Simulation summary

Within r2SCAN meta-GGA, RbNaBi2O4 in C2 is found to have a cell volume per atom of 20.2 Å³/atom.
Ba2MnTiO6 in R-3m was studied in r2SCAN+U, where its cell volume per atom equals 13.0 Å³/atom.
Mn2WO6 in P6_322 was studied in r2SCAN+rVV10, where its cell volume per atom equals 11.0 Å³/atom.
Mn9O8Cl2 in P-4m2 was studied in r2SCAN+U, where its cell volume per atom equals 15.1 Å³/atom.
Sr2Ti2Sb2OF2 in I4/mmm was studied in r2SCAN meta-GGA, where its cell volume per atom equals 19.8 Å³/atom.
Ni9O10 in P-1 was studied in r2SCAN+U, where its cell volume per atom equals 9.4 Å³/atom.
Sc4Ni5Bi4 in P-43m was studied in DFT (PBE), where its cell volume per atom equals 19.3 Å³/atom.
Within DFT (PBE), BaB2OF6 in C2/c is found to have a cell volume per atom of 13.7 Å³/atom.
Within r2SCAN+rVV10, Zn2P2Se6 (zinc phosphorus triselenide) in P-1 is found to have a cell volume per atom of 24.1 Å³/atom.
Within r2SCAN+U, Ca2Ni3F12 in R-3 is found to have a cell volume per atom of 12.9 Å³/atom.
Experimentally, NaMnF4 (P21/c) has a volume of 12.81 Å³/atom (diffraction). NaMnF4 in P2_1/c was studied in r2SCAN meta-GGA, where its cell volume per atom equals 12.8 Å³/atom.
Li2NiH6 in P-3m1 was studied in r2SCAN meta-GGA, where its cell volume per atom equals 9.1 Å³/atom.
Within r2SCAN meta-GGA, Mn4FeH in I4/mmm is found to have a cell volume per atom of 11.6 Å³/atom.
In the lab, La3Ni2B2N3 (I4/mmm) shows a volume of 14.30 Å³/atom (diffraction). Within r2SCAN meta-GGA, La3Ni2B2N3 in I4/mmm is found to have a cell volume per atom of 14.1 Å³/atom.
Within r2SCAN+U, α-dirhodium trioxide is found to have a cell volume per atom of 10.6 Å³/atom.
Mn7O4F6 in I-4m2 was studied in r2SCAN+U, where its cell volume per atom equals 12.3 Å³/atom.
Within DFT (PBE), Cs3Rh2Cl9 in R3m is found to have a cell volume per atom of 31.5 Å³/atom.
KV2O5 in Cc was studied in r2SCAN meta-GGA, where its cell volume per atom equals 15.8 Å³/atom.
Within r2SCAN meta-GGA, Na2ZnTiO4 in P2_1 is found to have a cell volume per atom of 13.8 Å³/atom.
Within r2SCAN meta-GGA, Li2PtP in P6_3/mmc is found to have a cell volume per atom of 14.8 Å³/atom.
La2TeI2 in R-3m was studied in r2SCAN+rVV10, where its cell volume per atom equals 38.6 Å³/atom.
Within r2SCAN meta-GGA, Ta2FePtSn2 in R3m (nonmagnetic calculation) is found to have a cell volume per atom of 18.8 Å³/atom.
Within HSE06 hybrid DFT, KAgAu2Se2 in C2/m is found to have a cell volume per atom of 30.8 Å³/atom.
In experiments on BaCuSi2O6 (I41/acd), the volume is 14.07 Å³/atom (293 K, diffraction). Within r2SCAN+rVV10, BaCuSi2O6 (Chinese purple) in I4/mmm is found to have a cell volume per atom of 13.7 Å³/atom.
Experimentally, KSmPdO3 (C2/m) has a volume of 15.23 Å³/atom (294 K, diffraction). KSmPdO3 in C2/m was studied in r2SCAN meta-GGA, where its cell volume per atom equals 15.3 Å³/atom.
Within r2SCAN meta-GGA, Ba3MgS4 in I-43m is found to have a cell volume per atom of 27.3 Å³/atom.
Within r2SCAN meta-GGA, SrGaSn2 in P4/nmm is found to have a cell volume per atom of 29.1 Å³/atom.
NiI4 in C2/m was studied in r2SCAN+rVV10, where its cell volume per atom equals 33.4 Å³/atom.
NaLaNb4O12 in I4/mmm was studied in r2SCAN meta-GGA, where its cell volume per atom equals 13.6 Å³/atom.
SrAg2SnSe4 in P3121 was studied in HSEsol, where its cell volume per atom equals 28.1 Å³/atom.
In the lab, TiRh (P4/mmm) shows a volume of 14.95 Å³/atom (diffraction). Within DFT (PBE), TiRh in P4/mmm is found to have a cell volume per atom of 15.0 Å³/atom.
Within r2SCAN+D4, PtC2O2Cl2 in P-1 is found to have a cell volume per atom of 20.4 Å³/atom.